DFT results

When BaCa2F6 [I4/mmm] is calculated with r2SCAN, the density is 3.98 g/cm³, the energy above competing phases is 53 meV/atom and the cohesive energy is 5.43 eV/atom.
We ran r2SCAN on ThMn [Pm-3m] and found that its net magnetic moment is 1.65 μB/atom.
When BiCdO2Cl [P4mm] is calculated with r2SCAN+rVV10, the calculated least direct gap is 2.97 eV.
We ran HSE06 on Hg2TeI2 [Cc] and found that its volume is 41.2 Å³/atom.
We ran r2SCAN on K2PdTeO5 [P2_1/m] and found that its volume is 17.1 Å³/atom.
In experiments on SrZn2N2 (P-3m1), the band gap is 1.6 eV (powder). When SrZn2N2 [P-3m1] is calculated with r2SCAN, the calculated least direct gap is 0.94 eV.
We ran r2SCAN on Ba3Zr2Os2O12 [P-4m2] and found that its net magnetic moment is 0.00 μB/atom.
When GdBO3 [Pnma] is calculated with r2SCAN, the formation energy is -2.84 eV/atom.
We ran r2SCAN on RbInGa2 [C2] and found that its volume is 28.1 Å³/atom.
When CsMn2SbS [I4mm] is calculated with r2SCAN, the volume is 28.0 Å³/atom.
When Tl2GeTeO6 [R3] is calculated with HSE06, the calculated least direct gap is 3.29 eV.
We ran a study of an altermagnet's splitting in HSE06 (with r2SCAN's k-mesh correction) on Ba3Cu2Mn4S8 [C2/m] and found that its mean altermagnetic splitting in HSE06 is 0.036 eV.
We ran r2SCAN on Rb3SiF7 [P4/mbm] and found that its net magnetic moment is 0.00 μB/atom.
When RbCoS2 [C2/c] is calculated with r2SCAN, the density is 3.31 g/cm³, the energy above competing phases is 13 meV/atom, the cohesive energy is 3.68 eV/atom and the states at Fermi level is 0.25 per eV per atom.
When LiMg6NiO8 [P4/mmm] is calculated with r2SCAN, the formation energy is -2.59 eV/atom.
We ran r2SCAN+rVV10 on Fr3Sb2Cl9 [R3m] and found that its formation energy is -1.68 eV/atom.